At the HSE level, zinc-blende BAs shows a calculated energy band gap of 1.91 eV. Experiment gives BAs (F-43m) a band gap of 1.82 eV (cubic (zinc blende), single crystal, 300 K, UV-visible absorption). At the GGA-PBE level, a (110)-oriented surface of zinc-blende Si0.5Ge0.5 (space group F-43m, #216) (11.9-Å-thick slab passivated with hydrogen) shows a slab thickness between the outermost non-H nuclei of 9.851 Å and a minimum pair distance r_min (H atoms omitted) of 2.409 Å. According to LDA, TaNbRe2Si8 (space group P-1, #2) (remark: doubtful: it includes the strain energy of another functional's geometry) has an E_mix (ref. NbReSi4 and TaReSi4, both C2/m) of -0.208 meV atom⁻¹. At the GGA-PBEsol level, a neutral Ga-site vacancy (next to 3 As and 1 P) in Ga4N2PAs (space group P3m1, #156) (32 atoms/cell) shows a D(E) averaged from about 0.4 eV below to about 0.4 eV above E_F of 0.137 states/eV per atom. At the GGA-PBE level, KNaPt4Se3S3 (space group Cm) (remark: doubtful) shows an electron effective mass m* of 0.40 m_e. According to revPBE, a (11-20)-oriented surface of Hf4CN3 (space group R-3m, #166) (8.0 Å thick) has a workfunction of 2.68 eV. According to PET-OMat-S (machine-learned potential), w-BN has a volume per atom of 6.0 Å³/atom. Experimentally, BN (F-43m) has a volume of 5.91 Å³/atom (diffraction). According to GGA-PBEsol, a neutral Ga interstitial in TiCoGa5 (space group P4/mmm) (28-atom cell, from the pure elements) (remark: doubtful: it includes the strain energy of another functional's geometry) has a formation energy E_f of 1.91 eV. According to GGA-PBEsol, a sheet of Al5GaSe3S3 has a formation enthalpy of -0.67 eV per atom. According to GGA-PBEsol, a (110)-oriented surface of CoCuAl2 (space group P4/mmm, #123) (12.2 Å thick) has a net magnetization of 0.09 Bohr magnetons per atom. According to GGA-PBE, a (100)-oriented surface of ordered Mg0.6Zn0.4O (space group C2/m, #12) (13.1 Å thick) has a workfunction of 5.11 eV. At the GW (G0W0@PBE) level, rock-salt LiCl (space group Fm-3m) shows a calculated energy band gap of 8.74 eV. In the lab, LiCl (Fm-3m) shows a band gap of 9.5 eV (NaCl structure, approximate value).